When FeSi (phase not stated) is measured, the saturation moment per atom is 0.1 μB (5 K, disordered alloy, per Fe atom, magnetisation measurements).
Q: What does GGA-PBEsol give for FeSi in P6/mmm?
A: The net magnetic moment μ is 0.55 μB/atom.

Task: estimate the PBE+U result for K2NaV3F12 in R-3m.
Answer: net magnetic moment μ 0.33 μB/atom

Q: What does r²SCAN give for Ru5Co in P-3m1 (+3% biaxial strain parallel to (0001))?
A: The net magnetic moment μ is 0.27 μB/atom.

Q: What does LDA give for H2MnO2 in C2/m?
A: The net magnetic moment μ is 0.00 μB/atom.

Q: What does LDA give for Zr3V2S2Se8 in P3m1?
A: The net magnetic moment μ is 0.14 μB/atom.

Task: estimate the MS2 result for CaVS3 in P4mm.
Answer: net magnetic moment μ 0.21 μB/atom

Task: estimate the r²SCAN result for FeCo6Pt7 in P4/mmm (-1.5% biaxial strain in the (001) plane).
Answer: net magnetic moment μ 1.27 μB/atom

Q: What does PW91 give for CoNi3Cu8 in Pm-3m?
A: The net magnetic moment μ is 0.14 μB/atom.

Task: estimate the GGA-PBEsol result for MnSeTe in P2_1/c.
Answer: net magnetic moment μ 0.31 μB/atom

Task: estimate the GGA-PBE result for TiCo6Ge3Si3 in P3m1.
Answer: net magnetic moment μ 0.03 μB/atom

Q: What does r²SCAN give for CsCoTiF7 in Cmcm?
A: The net magnetic moment μ is 0.30 μB/atom.

In the lab, unstrained Ba2CoWO6 (Fm-3m) shows a saturation moment per atom of 0.21 μB (in a saturating field, 1.6 K, pulsed-field magnetization).
Task: estimate the GGA-PBE result for double perovskite Ba2CoWO6 (-0.75% biaxial strain parallel to (001)).
Answer: net magnetic moment μ 0.30 μB/atom

Task: estimate the GGA-PBE result for NiCu in Pm-3m.
Answer: net magnetic moment μ 0.05 μB/atom

Task: estimate the vdW-DF-cx result for IrCo6 in Cmcm.
Answer: net magnetic moment μ 1.40 μB/atom

Q: What does GGA-PBE give for CrAsO4 in I-4?
A: The net magnetic moment μ is 0.50 μB/atom.

When Gd (P63/mmc) is measured, the saturation moment per atom is 7.55 μB (magnetization).
Task: estimate the GGA-PBE result for α-Gd.
Answer: net magnetic moment μ 7.68 μB/atom

Task: estimate the GGA-PBE result for NiIn2S4 thiospinel.
Answer: net magnetic moment μ 0.22 μB/atom

Task: estimate the WC result for Mn2Te3 in R-3c (+1.6% biaxial strain parallel to (0001)).
Answer: net magnetic moment μ 0.00 μB/atom

Task: estimate the revTPSS result for IrCo3 in P-6m2 (+2% biaxial strain parallel to (0001)).
Answer: net magnetic moment μ 1.38 μB/atom

Q: What does GGA-PBEsol give for Ru2Co2Ni in R3m?
A: The net magnetic moment μ is 0.70 μB/atom.

Task: estimate the r²SCAN result for Cr3P2O8 in P2_1/c.
Answer: net magnetic moment μ 0.31 μB/atom

Task: estimate the GGA-PBEsol result for Mn2FeNi3 in Pmmm (uniaxially strained by -2% along [100]).
Answer: net magnetic moment μ 1.02 μB/atom

Task: estimate the GGA-PBEsol result for CoPdNi in P3m1 (-3% biaxial strain parallel to (11-20)).
Answer: net magnetic moment μ 0.89 μB/atom

Task: estimate the LDA result for NiCo2CuAl2 in P-4m2.
Answer: net magnetic moment μ 0.48 μB/atom